| Formula | Symmetry | Case | Method | Remark | E_form [eV per atom] | measured |
|---|---|---|---|---|---|---|
| SrInAl2Sb | P3m1, No. 156 | - | GGA-PBEsol | - | -0.21 | - |
| ordered In0.5Ga0.5S0.5Se0.5 | R3m, No. 160 | - | r²SCAN | doubtful: it includes the strain energy of another functional's geometry | -0.67 | - |
| Al3As2Sb | Imm2, No. 44 | - | GGA-PBEsol | - | -0.31 | - |
| LuAl3 | P6_3/mmc, No. 194 | - | LDA | doubtful: it includes the strain energy of another functional's geometry | -0.42 | - |
| InGa5Te6 | Cm | sheet, 1 layer | SevenNet-0+D3(BJ) (machine-learned potential) | - | -0.22 | - |
| MgOsO3 | R-3c, No. 167 | - | AM05 | - | -1.44 | - |
| CoIrSi2 | Pmn2_1, No. 31 | - | PBE+rVV10L | - | -0.61 | - |
| Hf2Mn | Fd-3m, No. 227 | - | r²SCAN | doubtful: it includes the strain energy of another functional's geometry | 0.06 | - |
| GeBiSbTe4 | R3m, No. 160 | freestanding sheet, thickness 1 layer | LDA | - | -0.07 | - |
| ordered Ga0.2Al0.8Sb | Imm2, No. 44 | - | r²SCAN | - | -0.26 | - |
| VOCl | Pmmn | - | r²SCAN+D3(BJ) | - | -2.22 | formation enthalpy = -2.097 eV/atom (298.15 K) |
| LaScAl2O6 | Imm2, No. 44 | - | MACE-MPA-0+D3(BJ) (machine-learned potential) | - | -3.48 | - |
| β-Sn3N4 | - | - | PET-OMAD-S (machine-learned potential) | - | 0.20 | - |
| K4HgAsP | R3m, No. 160 | - | WC | doubtful: it includes the strain energy of another functional's geometry | -0.41 | - |
| ScAlO3 | R3c | - | GGA-PBEsol | - | -3.36 | - |
| δ′-NbN | - | - | GGA-PBEsol | - | -1.36 | NbN (phase not stated): formation enthalpy = -59 kcal/mol, or -1.28 eV/atom (298 K) |
| InGa2Al3As4P2 | P1, No. 1 | - | PET-OMAD-S (machine-learned potential) | - | -0.37 | - |
| HfZrAl | Ima2, No. 46 | - | GGA-PBE | doubtful: it includes the strain energy of another functional's geometry | -0.26 | - |
| ScTaGa2Si2 | C2 | - | GGA-PBE | - | -0.27 | - |
| Sc3SbAs2Se3Te6 | - | freestanding sheet | PW91 | doubtful: it includes the strain energy of another functional's geometry | -0.71 | - |
| CsCl-type RbCl | - | - | GGA-PBEsol | - | -1.94 | RbCl (Fm-3m): formation enthalpy = -430.5 kJ/mol (298 K, thermochemical table) |
| AuInSn | R-3m, No. 166 | - | GGA-PBEsol | - | -0.21 | - |
| ordered Cd0.125Hg0.25Zn0.625S | Pm, No. 6 | - | GGA-PBE | doubtful: it includes the strain energy of another functional's geometry | -0.59 | - |
| β-HgS | F-43m, No. 216 | - | PET-OMat-S (machine-learned potential) | - | -0.12 | formation enthalpy = -53.6 kJ/mol (black, cubic) |